Within PBEsol, N2H8AtCl (F-43m) (3 GPa) is found to have a static dielectric constant of 8.

NaAgAl2S2Te2 (C2) was studied in PBEsol, where its static dielectric constant equals 10.

Within PBEsol, LaLuCu2O2Se2 (P4mm) (-2.4% [100] uniaxial strain) (remark: doubtful) is found to have a static dielectric constant of 20.

Within PBEsol, the calcium tin telluride CaSnTe2 (R-3m) (remark: doubtful) is found to have a static dielectric constant of 32.

Within r2SCAN, the zirconium molybdenum oxide ZrMo2O8 (C2/c) (-2.4% [010] uniaxial strain) is found to have a static dielectric constant of 14.

ZnV2O6 (Amm2) was studied in PBEsol, where its static dielectric constant equals 15. As measured, ZnV2O6 (C2/m) has a static permittivity of 14.6 (polycrystal, microwave dielectric measurement).

the beryllium mercury zinc sulfide BeHgZn2S4 (I-42m) was studied in r2SCAN+D3(BJ), where its static dielectric constant equals 10.

half-Heusler TaCoSn was studied in PBEsol, where its static dielectric constant equals 31.

AgCNS (R3m) (+1.5% [1-100] uniaxial strain) was studied in r2SCAN, where its static dielectric constant equals 6.

Li4HF3 (Pm-3m) was studied in r2SCAN+D4, where its static dielectric constant equals 9.

the lanthanum copper sulfide LaCuS2 (P3m1) (1 GPa) was studied in r2SCAN, where its static dielectric constant equals 15.

orthorhombic V2O5 (Pmmn) was studied in PBEsol (remark: doubtful: two programs disagree under PBEsol), where its static dielectric constant equals 17. When V2O5 (Pmmn) is measured, the static permittivity is 14.

Within PBEsol, MgBr2 (I-42d) is found to have a static dielectric constant of 5.

GeSSe (I2_12_12_1) was studied in PBEsol, where its static dielectric constant equals 10.

Within PBEsol, the barium titanium nitride BaTiN2 (I-42d) is found to have a static dielectric constant of 22.

orthorhombic MgGeN2 (Pna21) was studied in r2SCAN, where its static dielectric constant equals 9.

Within r2SCAN, trigonal silver fulminate (AgNCO) (R-3) is found to have a static dielectric constant of 6.

the indium aluminum gallium selenide In2AlGaSe4 (P1) ((001) plane strained biaxially by +1.6%) was studied in r2SCAN (remark: doubtful: this method may have relaxed the cell to another structure than the given one), where its static dielectric constant equals 23.

Within PBEsol, Li2Al2TeSe3 (C2) is found to have a static dielectric constant of 8.

SrLa2TiO6 (R-3) was studied in r2SCAN, where its static dielectric constant equals 44.

NaCd2InS4 (I-42m) was studied in r2SCAN+D4, where its static dielectric constant equals 8.

Within r2SCAN+D3(BJ)-ATM, the rubidium lithium zinc oxide RbLiZnO2 (I-4m2) is found to have a static dielectric constant of 11.

Within PBEsol, Ga3AlBN5 (R3m) is found to have a static dielectric constant of 13.

Within PBEsol, Zn2GeSiN4 (Pm) (remark: doubtful) is found to have a static dielectric constant of 12.

Within PBEsol, AcCuOTe (P4/nmm) ((001) plane strained biaxially by -1%) (remark: doubtful) is found to have a static dielectric constant of 18.

Within r2SCAN, the indium zirconium fluoride In2ZrF6 (C2/m) (+2% uniaxial deformation along [100], cell otherwise fixed) is found to have a static dielectric constant of 22.

InGaP2 (Cmmm) (at 6 GPa) was studied in r2SCAN, where its static dielectric constant equals 11.

LiNbO3-type ZnGeO3 (R3c) (+2% uniaxial strain along [11-20], other dimensions held) was studied in PBEsol, where its static dielectric constant equals 20.

Within r2SCAN, LiNCO (Cmcm) (remark: doubtful: two programs disagree under PBEsol) is found to have a static dielectric constant of 12.

Within r2SCAN, the potassium lithium fluoride KLi2F3 (I4/mmm) is found to have a static dielectric constant of 8.

Al4S4TeSe (Imm2) was studied in r2SCAN, where its static dielectric constant equals 7.

Within PBEsol, the strontium gallium selenide SrGa2Se4 (I422) is found to have a static dielectric constant of 12.